Simulation summary

Q: What does PBEsol give for Sc2O2ClI (P4mm)?
A: The lowest optical phonon at the zone centre (negative if imaginary) is -41.01 cm⁻¹, the mean electronic relative permittivity is 5.183, the long-wavelength refractive index (mean over directions) is 2.276 and the birefringence (extraordinary less ordinary index) is -0.378.

Q: What does BEEF-vdW give for Y2RuP (Amm2)?
A: The density of states within about 0.2 eV of the Fermi level is 0.563 states/eV per atom and the mean Fermi velocity is 3.143 10⁵ m/s.

Experimentally, Se (P3121) has a volume of 26.10 Å³/atom (diffraction).
Q: What does r²SCAN+rVV10 give for gray Se?
A: The volume is 27 Å³ per atom.

Task: estimate the MACE-MPA-0 (machine-learned potential) result for Ti3N (Cmmm) (on the lattice of Ti3O).
Answer: lowest optical phonon at the zone centre (negative if imaginary) 125.4 cm⁻¹

Q: What does TPSS give for MgCd2SSe2 (P3m1)?
A: The hole mass (harmonic mean over directions) is 0.544 m_e.

Task: estimate the PBEsol result for Al3P2Sb (I-4m2) (+2% biaxial strain in the (001) plane).
Answer: volume 23 Å³ per atom

As measured, Fe3Ge (Fm-3m) has a saturation moment per atom of 1.323 μB (saturation magnetisation).
Task: estimate the BEEF-vdW result for D03 Fe3Ge.
Answer: net magnetic moment 1.5 μB per atom

Q: What does PBEsol give for SnPtS4 (Imma)?
A: The formation energy is -0.4 eV per atom.